At the r2SCAN+rVV10 level, Rb4I3Br (space group Cmmm, no. 65) shows a volume of 46.5 Å³/atom.
At the r2SCAN+rVV10 level, lithium hypophosphite (space group C2/m, no. 12) shows a volume of 12.2 Å³/atom. As measured, it has a volume of 12.86 Å³/atom (293 K, diffraction).
At the GGA-PBE level, VCrPt6 (space group Fm-3m) shows a volume of 15.0 Å³/atom.
According to r²SCAN, MnPtGe (manganese platinum germanide) (space group Pnma, no. 62) has a volume of 16.2 Å³/atom.
At the r2SCAN+rVV10 level, KBi2O3I (space group P6mm) shows a volume of 31.0 Å³/atom.
At the GGA-PBE level, LiSc2Ag (space group Fm-3m) shows a volume of 20.2 Å³/atom.
At the r2SCAN+U level, NaMgScF6 (sodium magnesium scandium fluoride) (space group R3, no. 146) shows a volume of 13.2 Å³/atom.
According to GGA-PBE, ScTiFe2Si2 (space group Pmn21) has a volume of 13.9 Å³/atom.
According to GGA-PBE, Y3ScO6 (space group R-3) (no spin) has a volume of 14.3 Å³/atom.
According to r²SCAN, intermetallic Y3Rh2IrSn3 (space group P-62m, no. 189) has a volume of 21.1 Å³/atom.
At the r2SCAN+rVV10 level, TiCrGe (titanium chromium germanide) (space group P-62m, no. 189) shows a volume of 14.9 Å³/atom.
According to HSE, sodium lanthanum oxide (space group I41/amd, no. 141) has a volume of 16.4 Å³/atom.
At the r2SCAN+U level, Ca5Fe3O8 (calcium iron oxide) (space group F222, no. 22) shows a volume of 12.4 Å³/atom.
According to r²SCAN, RbKBa2F6 (space group P21/m) has a volume of 20.4 Å³/atom.
According to r2SCAN+rVV10, lead diselenide (space group I4/mcm, no. 140) has a volume of 26.8 Å³/atom.
According to r²SCAN, La2AlGe2 (lanthanum aluminum germanide) (space group Cmcm, no. 63) has a volume of 25.3 Å³/atom.
According to r2SCAN+U, BaHoFe4O7 (barium holmium iron oxide) (space group C2, no. 5) has a volume of 13.7 Å³/atom.
At the rev-vdW-DF2 level, NaSnN (sodium tin nitride) (space group P63mc, no. 186) shows a volume of 17.6 Å³/atom. Experimentally, it has a volume of 17.44 Å³/atom (220 K, diffraction).
At the r²SCAN level, Zn3FeSe4 (zinc iron selenide) (space group P-4m2, no. 115) shows a volume of 22.7 Å³/atom.
According to HSE, Cs3AuSe2 (space group R-3c) has a volume of 45.3 Å³/atom.
According to r²SCAN, MnNi2Pd (space group P4/mmm) has a volume of 12.5 Å³/atom.
At the r²SCAN level, CsBiKrF6 (space group F-43m, no. 216) shows a volume of 27.8 Å³/atom.
According to r2SCANh, thallium(I) oxide (space group R-3m, no. 166) has a volume of 24.0 Å³/atom. Experiment gives it a volume of 22.51 Å³/atom (diffraction).
At the r2SCAN+rVV10 level, intermetallic K2Pt (space group P63/mmc, no. 194) shows a volume of 28.7 Å³/atom.
At the r²SCAN level, intermetallic Ti2Cu5In (space group R-3m, no. 166) shows a volume of 13.7 Å³/atom.
At the r²SCAN level, Li7TaO6 (space group R3) shows a volume of 9.1 Å³/atom.
At the r²SCAN level, intermetallic TaCo3 (space group I4/mmm, no. 139) shows a volume of 12.1 Å³/atom. Experiment gives TaCo3 (Pm-3m) a volume of 12.36 Å³/atom (diffraction).
At the r2SCANh level, Li7N2Cl (space group Cmmm, no. 65) shows a volume of 12.6 Å³/atom.
At the r²SCAN level, Gd2Co5B2 (gadolinium cobalt boride) (space group R-3m, no. 166) shows a volume of 12.5 Å³/atom.
At the r2SCAN+rVV10 level, MnCrTe2I (space group Pnma, no. 62) shows a volume of 28.0 Å³/atom.
At the r2SCAN+U level, Sr2FeOsO6 (space group P4/mmm) shows a volume of 12.2 Å³/atom.
According to r²SCAN, Ti8NbN (titanium niobium nitride) (space group Cmcm, no. 63) has a volume of 16.1 Å³/atom.